Simulation summary

Within HSE12s, TiCo (Pm-3m, cubic) (remark: doubtful) is found to have a theoretical band gap of 0.0 eV. In experiments on TiCo (Pm-3m), the band gap is 0 eV (a metal, no gap). Al3BNP3 (Cm, monoclinic) (-2% biaxial strain in the (010) plane) was studied in HSE06, where its theoretical smallest direct gap equals 1.255 eV and its median ħω of optical transitions equals 5.885 eV. TiCr2AlC2 (chromium titanium aluminum carbide) (P6_3/mmc, hexagonal) (at 10 GPa) was studied in PBEsol, where its a-axis lattice constant equals 2.830 angstrom, its unit-cell edge length c equals 17.44 angstrom, its mass density equals 5.571 g/cm^3, its avg. NN distance rNN equals 2.069 angstrom, its minimum distance from Al to its nearest neighbors equals 2.599 angstrom and its largest Al–ligand distance in the first coordination shell equals 2.830 angstrom. As measured, TiCr2AlC2 (P63/mmc) at ambient pressure has a density of 5.04 g/cm³ (ceramic). As measured, TiCr2AlC2 (P63/mmc) at ambient pressure has a = 2.926, c = 17.867 Å (295 K, powder X-ray diffraction). Within OFR2, Tb2O3 (P-3m1) is found to have a total magnetic moment per atom of 2.4 μ_B/atom. SrAg2C2O6 (P-3, trigonal) was studied in rev-vdW-DF2 (remark: doubtful), where its directionally averaged hole effective mass (harmonic mean) equals 2.507 m0. NpCuSbO (P4/nmm) was studied in PBEsol, where its total magnetic moment per atom equals 0.8 μ_B/atom. Within r²SCAN, GaAl2B2As5 (R3m, rhombohedral) is found to have a theoretical smallest direct gap of 0.497 eV. Rb4HfSe4 (I-42m, tetragonal) was studied in HSE06, where its theoretical smallest direct gap equals 3.107 eV. UNi5 (F-43m) (+4.5% biaxial strain in the (111) plane, other dimensions held) was studied in PET-OMat-S (machine-learned potential), where its strain energy Es equals 62.97 meV atom⁻¹ and its average in-plane normal stress (+ tensile, − compressive) equals 15.45 GPa. Within r²SCAN, ordered Sr0.5Ca0.5HfO3 (P4/mmm, tetragonal) (on the lattice of SrPbHf2O6) (remark: doubtful) is found to have a directionally averaged hole effective mass (harmonic mean) of 1.274 m0. Within PET-MAD-S 1.6 (machine-learned potential), Pb2Cd2SnSe5 (P-1, triclinic) is found to have a volume of 26 Å3/atom. Within optB88-vdW, Cu2MgSnS3Se (Cc, monoclinic) (on the lattice of Cu2CdSnS3Se) is found to have a theoretical band gap of 0.0 eV. Within LDA, Hf2MnCo3 (R-3m, rhombohedral) is found to have a lowest optical phonon frequency at Γ (imaginary shown as negative) of 125.6 cm-1. ordered CaHf0.5Ti0.5O3 (I4/m, tetragonal) (at 3 GPa) was studied in HSE06, where its a-axis lattice constant equals 5.453 angstrom, its unit-cell edge length c equals 7.924 angstrom, its mass density equals 5.672 g/cm^3, its avg. NN distance rNN equals 2.047 angstrom, its minimum distance from Ti to its nearest neighbors equals 1.932 angstrom and its largest Ti–ligand distance in the first coordination shell equals 1.943 angstrom. Within r2SCAN+rVV10, C16H8Br2As2O2 (P2_1/c, monoclinic) (remark: doubtful: the cells may differ in a second way, such as a distortion that only some of them made, so their differences needn't come from the stated change) is found to have a directionally averaged hole effective mass (harmonic mean) of 0.377 m0. GeSi4C5 (P3m1) was studied in GFN1-xTB (tight binding), where its compression modulus equals 197 GPa. NaReO4 (sodium perrhenate) (I4_1/amd, tetragonal) was studied in PBEsol, where its static dielectric constant κ equals 5. Within r²SCAN, La3YSc2O9 (P3m1, trigonal) (on the lattice of La3YLu2O9) is found to have a directionally averaged hole effective mass (harmonic mean) of 4.159 m0. ZrSiC2 (P3m1, trigonal) (+1.5% biaxial strain in the (0001) plane) was studied in r²SCAN, where its directionally averaged hole effective mass (harmonic mean) equals 0.433 m0, its strain energy Es equals 5.205 meV atom⁻¹ and its average in-plane normal stress (+ tensile, − compressive) equals 4.115 GPa. Co2PdGeSi2 (P4/mmm, tetragonal) (at 12 GPa) was studied in r²SCAN, where its volume equals 12 Å3/atom. BaZrGeO5 (C2/c, monoclinic) was studied in r²SCAN, where its enthalpy of formation equals -3.0 eV atom⁻¹. Fe3Ni5 (Cmmm, orthorhombic) was studied in SevenNet-l3i5 (machine-learned potential) (remark: without LO-TO splitting), where its highest optical phonon frequency at Γ equals 275 cm-1. Within r²SCAN, W3GeSi5 (I4mm, tetragonal) is found to have an a-axis lattice constant of 3.232 angstrom, a unit-cell edge length c of 23.60 angstrom, a mass density of 10.29 g/cm^3 and an avg. NN distance rNN of 2.590 angstrom. ordered HgS0.5Se0.5 (R3m, rhombohedral) (R3m order with 50% unlike pairs) was studied in PBEsol, where its volume equals 27 Å3/atom.